DFT results

r²SCAN gives a free-standing 2D crystal of AgBiPCl (-1% in-plane biaxial strain) (remark: doubtful) an IP of 4.03 eV.

GGA-PBEsol gives Cd2ZnTe3 (space group Imm2, #44) (-1% equibiaxial strain in (010)) a calculated minimum direct energy gap of 0.749 eV.

PET-OMat-S (machine-learned potential) predicts that MgCdZn2S4 (space group Amm2, #38) (+1.2% equibiaxial strain in (010)) has a volume of 22.7 Å3/atom.

PW91 predicts that Sn (elemental tin) (space group Pm-3m, #221) has a density of states N(E) averaged over approximately EF ± 0.4 eV of 0.586 states/eV per atom.

DFT-LDA predicts that TiMo2TaTe8 (space group Pmm2, #25) (remark: doubtful: it includes the strain energy of another functional's geometry) has a heat of formation of -0.30 eV per atom.

PET-OMat-S (machine-learned potential) gives In4Ga2P3As3 (space group Cm, #8) (-1% uniaxial strain parallel to [001]) a volume of 25.9 Å3/atom.

WC predicts that cubic Laves phase Au2Pb has a volume of 21.3 Å3/atom. When Au2Pb (Fd-3m) is measured, the volume is 20.75 Å³/atom (diffraction).

GGA-PBE predicts that a sheet of GaTe has an IP of 5.30 eV.

PET-MAD-S 1.6 (machine-learned potential) gives Ga2AlP3 (space group I-4m2) (-1% biaxial strain in the (110) plane) a volume of 20.1 Å3/atom.

GGA-PBEsol predicts that ordered Cd0.25Zn0.75O (space group P3m1, #156) (+1.5% uniaxial strain parallel to [0001]) has a volume of 12.8 Å3/atom.

GGA-PBE predicts that ordered CoGe0.25Si0.75 (space group R3, #146) (remark: doubtful: it includes the strain energy of another functional's geometry) has a heat of formation of -0.46 eV per atom.

GGA-PBEsol predicts that TiNiSi2 (space group P4/mmm) (+3% uniaxial strain along [001], other dimensions held) has a density of states N(E) averaged over approximately EF ± 0.2 eV of 0.501 states/eV per atom, a strain energy Es of 9.196 meV atom⁻¹ and an axial stress under uniaxial loading (tensile positive) of 7.887 GPa.

GGA-PBEsol gives TaSbO5 (space group Pmmm) a volume of 13.7 Å3/atom.

GGA-PBEsol predicts that K4ZnAsP (space group R3m) (remark: doubtful) has a hole conductivity effective mass (directional harmonic mean) of 2.253 m_e.

DFT-LDA predicts that a free-standing 2D crystal of ordered GeS0.5Se0.5 (+0.5% in-plane biaxial strain) has a calculated band gap Eg of 1.08 eV.

SCAN predicts that MnCoPd3Cu3 (space group P-4m2) has a magnetic moment of 0.90 μB/atom.

GGA-PBE gives CoFe (space group P21/m) a density of states N(E) averaged over approximately EF ± 0.2 eV of 0.870 states/eV per atom, an average Fermi velocity of 3.242 10⁵ m/s, a spin polarisation of the electronic states near the Fermi level of -62.63 % and a maximum atom-resolved spin moment of 2.546 μ_B. In experiments on CoFe (Pm-3m), the ordered moment is 2.8 μB (for Fe, ordered alloy, approximate, neutron diffraction and magnetization).

DFT-LDA gives GaB5N4P2 (space group Cm) a volume of 12.3 Å3/atom.

HSE predicts that HfZr2SnO8 (space group Pmm2, #25) has a calculated band gap Eg of 3.90 eV.

PET-OMAD-S (machine-learned potential) predicts that Ge3Si (space group P-6m2) (-3% uniaxial strain along [0001]) has a softest optical mode frequency at q = 0 (negative if unstable) of 49.53 1/cm.

GGA-PBE gives Nb2V2CN3 (space group Imm2, #44) (+3% uniaxial strain parallel to [001]) a density of states N(E) averaged over approximately EF ± 0.2 eV of 0.499 states/eV per atom.

GFN1-xTB (tight binding) gives Ga4AlP5 (space group Imm2) (-1.5% biaxial strain in the (010) plane) a strain energy Es of 4.565 meV atom⁻¹ and a mean in-plane stress σ∥ (positive = tensile) of -2.227 GPa.

r²SCAN+rVV10 gives ordered W0.5Mo0.5O2 (space group Cm, #8) (under 2 GPa) (remark: doubtful) an effective mass of electrons of 0.64 m_e.

HSE03 predicts that a sheet of HfPtSe4 has a calculated minimum direct energy gap of 1.354 eV.